With MACE-MPA-0 (machine-learned potential), we obtain for LiRu2P (space group Cmcm, No. 63) (remark: doubtful: it relaxed to a cell whose proportions differ from the given one's by over 8%) a lowest zone-centre optic mode frequency (negative when imaginary) of 104.0 1/cm.
Calculations on MnPt6In (space group P4/mmm) with PBEsol+DMFT yield a largest persistent d-electron local moment in the paramagnet of 3.942 μB and an instantaneous d-shell moment (maximum over sites) of 4.047 μB.
Calculations on Al2SSe2 (space group Cc, No. 9) with PET-OMat-S (machine-learned potential) yield a lowest zone-centre optic mode frequency (negative when imaginary) of 59.53 1/cm.
With DFT-PBEsol, we obtain for SrH2F4 (space group Fddd, No. 70) (at the lattice parameters of CaH2F4) an average electron effective mass of 0.55 mₑ.
Calculations on stannite-type Cu2HgSnSe4 ((001)-plane biaxial strain: +2.4%) with DFT-PBEsol yield an average volume per atom of 25 Å^3/atom. When unstrained Cu2HgSnSe4 (I-42m) is measured, the volume is 24.25 Å³/atom (diffraction).
With hybrid DFT (HSE06), we obtain for Sc2In3Ga2N7 (space group I4mm, No. 107) (P = 4 GPa) a computed electronic band gap of 1.1 eV.
With DFT-PBEsol, we obtain for TaPd12 (space group Im-3, No. 204) (remark: without LO-TO splitting) a highest-frequency Γ mode without LO–TO splitting of 227 1/cm.
Calculations on K2MnGeF6 (space group R-3, No. 148) (↑↑↓) with mBEEF yield a magnetic moment per atom of 0.2 Bohr magnetons per atom.
With DFT-PBEsol, we obtain for Ca2PdCuP2 (space group P-6m2, No. 187) an average volume per atom of 19 Å^3/atom.
Calculations on VFe2Al (space group Fm-3m) (-1% biaxial strain in the (001) plane) with PET-OMat-S (machine-learned potential) yield a lowest zone-centre optic mode frequency (negative when imaginary) of 238.1 1/cm.
Calculations on B8 AlP (-2.25% (11-20) biaxial strain, out-of-plane dimension fixed) with DFT (r2SCAN) yield a ⟨dNN⟩ of 2.468 Å, a shortest P–neighbor distance in the first coordination shell of 2.468 Å and a longest P bond length in the first coordination shell of 2.489 Å.
Calculations on Rb3AuGe4 (space group Pmmn, No. 59) with DFT (LDA) yield an average electron effective mass of 0.70 mₑ.
Calculations on C14 TaCo2 ((0001)-plane biaxial strain: +1%) with PET-OMat-S (machine-learned potential) yield a strain energy of 3.153 meV/atom and an avg. in-plane stress (+ = tension) of 3.905 GPa.
Calculations on KCd4Bi3 (space group P4/mmm, No. 123) with hybrid DFT (HSE06) (remark: doubtful: it includes the strain energy of another functional's geometry) yield an enthalpy of formation of -0.2 eV per atom.
Calculations on CdMn2GeO6 (space group R3, No. 146) with DFT (r2SCAN) yield an average volume per atom of 11 Å^3/atom.
Calculations on C6H16ClN (space group P31c) (at 2 GPa) with CAM-B3LYP yield a computed electronic band gap of 10.7 eV.